Simulation summary

Q: What does r²SCAN+rVV10 give for cubic Mo [No. 229]?
A: The shear modulus (isotropic average) is 130 GPa, the isotropic Young's modulus is 338 GPa, the Poisson's ratio of a randomly oriented polycrystal is 0.298, the C11 is 505 GPa, the C12 is 167 GPa and the C13 is 167 GPa.
Measurements on it find a shear modulus of 123 GPa (treated as isotropic solid), a Young's modulus of 320 GPa (fiber), a Poisson's ratio of 0.31 (bcc, 298 K), a C11 of 465 GPa (bcc, single crystal) and a C12 of 176 GPa (single crystal, 293 K, ultrasonic).

Task: estimate the GGA-PBEsol result for cubic CaB6 [No. 221].
Answer: average volume per atom 10 Å^3/atom
Experimentally, it has a volume of 10.17 Å³/atom (diffraction).

Q: What does vdW-DF3-opt2 give for MnPSe3 [R-3]?
A: The calculated VBM–CBM gap is 0.7 eV.
Experimentally, MnPSe3 (R-3) has a band gap of 2.29 eV (295 K, optical transmission).

Q: What does BLYP give for O3-LiCoO2?
A: The cell parameter a is 2.880 Å and the unit-cell edge length c is 14.181 Å.
In experiments on it, a = 2.816, c = 14.016 Å (powder, cathode from discharged cell, before storage, X-ray diffraction).

Task: estimate the vdW-DF2 result for In2Te3 [Imm2].
Answer: cell parameter a 4.597 Å, lattice parameter b 13.780 Å and unit-cell edge length c 6.522 Å

Task: estimate the rev-vdW-DF2 result for hexagonal TiMn2 [No. 194].
Answer: Ti spin moment 0.00 μB and Mn spin moment 0.00 μB

Q: What does B3LYP give for monoclinic WO2 [No. 14]?
A: The cell parameter a is 5.594 Å, the lattice parameter b is 4.947 Å, the unit-cell edge length c is 5.715 Å and the lattice angle β is 120.85 degrees.
Measurements on it find a = 5.557, b = 4.899 Å (single crystal, 104 K, synchrotron single-crystal X-ray diffraction, on the paper's own axes).

Q: What does r²SCAN+D3 give for orthorhombic Fe4O5 [No. 63]?
A: The shear modulus (isotropic average) is 78.8 GPa, the isotropic Young's modulus is 210 GPa, the Poisson's ratio of a randomly oriented polycrystal is 0.332, the C11 is 349 GPa, the C12 is 153 GPa and the C13 is 132 GPa.

Q: What does HLE17 give for orthorhombic KH3Se2O6 [No. 60] (r2SCAN+rVV10 optimized structure)?
A: The calculated direct gap Eg^dir is 5.19 eV.
Measurements on it find an optical gap of 4.9 eV (single crystal, 298 K, approximate value, optical absorption edge).

Q: What does LDA give for orthorhombic CeTe3 [No. 63]?
A: The average volume per atom is 29 Å^3/atom.
Experimentally, CeTe3 (Ama2) has a volume of 31.13 Å³/atom (diffraction).

Task: estimate the B3LYP result for Ba3NiTa2O9 [P-3m1].
Answer: ΔHf -3.1 eV/atom

Task: estimate the G0W0@HSE06 result for orthorhombic PrScO3 (using the r²SCAN-relaxed structure) (remark: 4f levels left out).
Answer: calculated VBM–CBM gap 7.3 eV
As measured, it has a band gap of 4.74 eV.